| Compound | Symmetry | Case | Functional | Remark | Result | expt. |
|---|---|---|---|---|---|---|
| rhombohedral magnesium zirconium nitride MgZrN2 | R-3m | - | HSE06 hybrid DFT | - | calculated band gap 2.04 eV | - |
| AgCd(NO2)3 | R3 | - | r2SCAN meta-GGA | - | density 3.58 g/cm³; cohesive energy 3.51 eV/atom | - |
| orthorhombic cerium zirconium oxide CeZr2O6 | Pca2_1 | - | r2SCAN meta-GGA | - | density 6.34 g/cm³; cohesive energy 7.28 eV/atom | - |
| monoclinic Na2Si2O5 | Cc | - | r2SCAN+rVV10 | - | volume 13.4 Å³ per atom | Na2Si2O5 (P21/c): volume = 13.64 Å³/atom (diffraction) |
| C49 HfSi2 | - | - | r2SCAN, for the best-conducting or the mean polarisation | - | energy of the lowest plasmon for the best-conducting or the mean polarisation 19.01 eV | - |
| cubic intermetallic LiVIrIn | F-43m | - | r2SCAN, of the electrons alone, at long wavelengths | - | refractive index 5.780; birefringence 0.000 | - |
| BaZnSb8 | P4/nmm | wavelength: 633, thickness: 10 | DFT (PBEsol) | - | least plasma energy over polarisations 1.34 eV; ratio of the second-greatest to the greatest of the three principal plasma energies 1; reflectance at 633 nm 90 %; plasmonic quality −ε1/ε2 at 633 nm 3.25; lightness L* 94; redness a* 0.00 | - |
| rutile GeO2 | P4_2/mnm | - | PBE0 | - | calculated least direct gap 4.55 eV; density 6.25 g/cm³ | band gap = 4.68 eV (rutile, 10 K, optical absorption), density = 6.239 g/cm³ (α, tetragonal, 293 K) |
| HgO2 | C2/m | - | optB86b-vdW | - | density 8.24 g/cm³; energy above competing phases 264 meV/atom | - |
| cubic thallium platinum selenide TlPtSe | P2_13 | - | r2SCAN meta-GGA | - | density 11.94 g/cm³; energy above competing phases 147 meV/atom; cohesive energy 3.70 eV/atom; states at Fermi level 0.40 per eV per atom | - |
| Hf2N2Se | P63/mmc | - | HSE06 hybrid DFT | - | net magnetic moment 0.00 μB per atom | - |
| CsTaO3 | Pmma | - | r2SCAN meta-GGA | without LO-TO splitting | highest zone-center phonon frequency 942 cm⁻¹ | - |
| tetragonal potassium thallium indium telluride K2TlInTe4 | I-42m | - | HSE06 hybrid DFT | - | calculated least direct gap 1.36 eV | - |
| cubic intermetallic LiNbRhAl | F-43m | start: r²SCAN | GW (G0W0 from r2SCAN) | - | calculated band gap 0.44 eV | - |
| tetragonal Rb2N3I | I4/mmm | - | r2SCAN+rVV10 | - | density 3.66 g/cm³; energy above competing phases -6 meV/atom; cohesive energy 3.65 eV/atom | - |
| rhombohedral ZrSnB2O6 | R-3 | - | r2SCAN+rVV10 | - | formation energy -2.66 eV per atom | - |